Computed values

formula  symmetry  case  method  remark  result  observed
Na₃TaNb₂O₉ (sodium tantalum niobium oxide)  Cm  -  SevenNet-0 (machine-learned potential)  doubtful  energy of formation -2.51 eV per atom  -
Ni₂Al₃ intermetallic  P3̄m1  keeping the Pt₂Al₃ lattice  r²SCAN  -  lowest optical phonon at the zone centre (negative if imaginary) 151.0 cm⁻¹  -
WRu intermetallic  P6̄m2  -  vdW-DF-C09  -  density of states within about 0.2 eV of the Fermi level 0.797 states/eV per atom; mean Fermi velocity 5.167 10⁵ m/s; shear modulus (Hill average) 130.9 GPa; Young's modulus (Hill average) 347.1 GPa; elastic constant C11 508.1 GPa; elastic constant C12 284.9 GPa  -
open-framework elemental silicon (Si24)  Cmcm  (100) plane strained biaxially by +3%, remaining dimensions unchanged  r²SCAN+rVV10  -  computed smallest direct gap 0.911 eV  unstrained Si (Cmcm): smallest direct gap = 1.39 eV (powder, optical absorption edge)
AgLiMnS2  I-4m2  -  GGA-PBEsol  not the ground state  volume 16.9 Å³ per atom  -
ordered Hf₀.₅Zr₀.₅O₂  P4̄m2  at a pressure of 6 GPa  vdW-DF  -  lowest optical phonon at the zone centre (negative if imaginary) 64.82 cm⁻¹  -
HfN  F-43m  -  GGA-PBEsol  -  volume 14.5 Å³ per atom  HfN (Fm-3m): volume = 11.53 Å³/atom (diffraction)
elemental iron  Fm3̄m  -  WC  doubtful  elastic constant C44 263.9 GPa; Poisson's ratio (Hill average) 0.249; longitudinal speed of sound in a polycrystal 7.822 km/s; transverse speed of sound in a polycrystal 4.523 km/s; elastic Debye temperature 692.5 K  Fe (Im-3m): Poisson's ratio = 0.29 (Armco iron), longitudinal speed of sound = 5957 m/s (293 K, soft iron), Debye temperature = 467 K (bulk Fe, approximate value); Fe (α, Im-3m): transverse speed of sound = 3.24 km/s (298 K)
Ti₂Ta₃C₃Sn₂  P3m1  -  PET-OMat-S (machine-learned potential)  -  energy of formation 0.43 eV per atom  -
NiCuIn intermetallic  P3m1  at a pressure of 15 GPa  SevenNet-0 (machine-learned potential)  -  volume 13.2 Å³ per atom  -
Fe₅Si₃ (iron silicide)  P6₃/mcm  (0001) plane strained biaxially by +2%  CHGNet 0.3.0 (machine-learned potential)  -  volume 11.4 Å³ per atom  unstrained Fe5Si3 (P63/mcm): volume = 11.58 Å³/atom (diffraction)
h-boron nitride  P6₃/mmc  -  rev-vdW-DF2  -  lowest optical phonon at the zone centre (negative if imaginary) 36.17 cm⁻¹  -
MgCdSe2  P3m1  P3m1 order with 12% unlike pairs  GGA-PBE  -  energy relative to the P63mc order -1.824 meV/atom  -
indium trifluoride  Pm3̄m  -  GGA-PBE  without LO-TO splitting  top optical phonon 516 cm⁻¹  -
Fe₈CN  Fm3̄m  -  GGA-PBE  -  energy of formation 0.04 eV per atom  -
ordered NbAs₀.₃₇₅P₀.₆₂₅  Cm  (001) plane strained biaxially by +1%  GGA-PBEsol  -  energy relative to the unstrained cell 2.970 meV/atom; mean in-plane stress, positive in tension 2.937 GPa  -
CsSnI2Br perovskite  P4/mmm  +2% uniaxial strain along [100], other dimensions held  PET-OMat-S (machine-learned potential)  -  energy relative to the unstrained cell 2.074 meV/atom; uniaxial stress, positive in tension 0.685 GPa  -
Sn3GeSi2N8  C2  +0.8% uniaxial strain along [010]  HSE06@PBE  -  computed band gap 2.11 eV  -
RhCo₃ intermetallic  Cmmm  applied [001]–[010] shear of +4.5%  GGA-PBE  -  net moment 1.45 μB per atom  -
ordered In₀.₇₅Ga₀.₂₅Se  -  ultrathin sheet, +2.4% in-plane uniaxial strain perpendicular to the shortest lattice vector  HSE06@PBE  doubtful  electron affinity 4.42 eV  -
HfSSe  P3m1  +1% biaxial strain in the (0001) plane  PBE+D3(BJ)  without LO-TO splitting  top optical phonon 298 cm⁻¹  -
CoPd3  Pm-3m  on the lattice of Pd3Ir  SevenNet-l3i5 (machine-learned potential)  -  shear modulus (Hill average) 56.98 GPa; Young's modulus (Hill average) 152.8 GPa; elastic constant C11 202.1 GPa; elastic constant C12 139.1 GPa; elastic constant C44 84.74 GPa; Poisson's ratio (Hill average) 0.341  -
MoGeSi  I4mm  -  GGA-PBE  -  lattice constant a 3.277 Å; lattice constant c 8.083 Å; density 7.522 g/cm³; mean distance to the nearest neighbour 2.638 Å; shortest distance from Mo to its first shell of neighbours 2.644 Å; longest distance from Mo to its first shell of neighbours 2.769 Å  -
YGaAlN3  Cm  -  GGA-PBEsol  -  volume 12.7 Å³ per atom  -
Sr₂HfTiO₆ (strontium hafnium titanium oxide)  Amm2  (001) plane strained biaxially by -0.8%  MACE-MPA-0+D3(BJ) (machine-learned potential)  -  energy relative to the unstrained cell 1.716 meV/atom; mean in-plane stress, positive in tension -2.650 GPa  -
strontium orthovanadate  R3̄m  -  DFT-LDA  -  mean electronic relative permittivity 3.923; long-wavelength refractive index (mean over directions) 1.981; birefringence (extraordinary less ordinary index) 0.011  -
B1 indium mononitride  -  -  GGA-PBEsol  -  bulk modulus 180 GPa  bulk modulus = 170 GPa
HfTa₅C₆ (hafnium tantalum carbide)  P3̄m1  -  PET-OMat-S (machine-learned potential)  -  shear modulus (Hill average) 184.1 GPa; Young's modulus (Hill average) 458.1 GPa; elastic constant C11 532.9 GPa; elastic constant C12 165.9 GPa; elastic constant C13 198.3 GPa; elastic constant C33 495.6 GPa  -
sodium chromium oxide  C2/m  at a pressure of 4.5 GPa  PET-OMat-S+D3(BJ) (machine-learned potential)  -  volume 10.1 Å³ per atom  -
Cd3HgS3Se  Pm  +3% uniaxial strain along [001]  GGA-PBEsol  doubtful: the gap is so narrow that the bands may be inverted  mean electron mass 0.05 electron masses  -
nickelous oxide  R3̄m  (112̄0) plane strained biaxially by +3%, remaining dimensions unchanged  GGA-PBEsol  -  largest spin moment on one atom 1.301 μB; energy relative to the unstrained cell 21.85 meV/atom; mean in-plane stress, positive in tension 12.79 GPa  unstrained NiO (rhombohedral, R-3m): ordered moment = 2 μB (for Ni, neutron diffraction)
LaBiGa₂O₆ (lanthanum bismuth gallium oxide)  P4/mmm  at a pressure of 6 GPa  GGA-PBE  -  computed smallest direct gap 2.879 eV  -